* strontium tin lead oxide (Sr6SnPbO2) (Fm-3m): DFT (PBE) lowest zone-center optical phonon frequency (negative if imaginary) 25.18 cm^-1
* NaBiO2 (C2/c), +1.5% uniaxial strain along [001], other dimensions held: PBE+D4 calculated min. direct gap 0.849 eV
* In2AlTe2S2 (P3m1): PBE+D3(BJ) V/N 27.3 Å³/atom
* tin zinc oxide (SnZnO2) (P4mm): PBE+D3(BJ) calculated band-gap energy 1.51 eV
* Li2FeP2S6 (P312), +1% (0001) biaxial strain: PBEsol+U largest local spin magnetic moment μ_spin 3.681 μB
* orthorhombic PdSi, +0.8% (010) biaxial strain: DFT (PBEsol) maximum first-shell Pd–neighbour separation r_max 2.892 Å, out-of-plane strain normal to (010) -1.184 %
* In (Cmme), pressurized to 1 GPa: vdW-DF2 calculated band-gap energy 0.00 eV; vs experimental value: In (I4/mmm) at ambient pressure: band gap = 0 eV (a metal, no gap)
* barium zirconium lead oxide (Ba2ZrPbO6) (P4/mmm), -1% (110) biaxial strain: vdW-DF-C09 V/N 15.1 Å³/atom
* hexagonal close-packed Ni: LAK magnetic moment per atom 0.73 μB per atom; vs experimental value: Ni (fcc, Fm-3m): saturation moment per atom = 0.6 μB
* TaSiC2 (R3m), -2.4% uniaxial strain along [1-100]: DFT (PBE) V/N 12.3 Å³/atom
* potassium bismuth oxide (KBiO2) (R-3m), pressurized to 7.5 GPa: PBE+D3 (remark: doubtful) hole effective mass (harmonic mean over directions) 2.198 m_0
* TiO2 (P6222): HSE06 hybrid DFT calculated band-gap energy 4.88 eV; vs experimental value: TiO2 (anatase, I41/amd): band gap = 3.2 eV
* ordered Ga0.5Al0.5As (Cm): TPSS hole effective mass (harmonic mean over directions) 0.177 m_0
* GeSi5N8 (R-3m): DFT (PBEsol) electron band mass 0.33 m_0
* iron gallium telluride (FeGa2Te4) (P-42m), +3% (001) biaxial strain: HSEsol (remark: not the ground state) largest local spin magnetic moment μ_spin 3.421 μB
* indium gallium aluminum phosphide (InGaAlP3) (Imm2): r2SCAN meta-GGA (remark: doubtful) electron band mass 0.37 m_0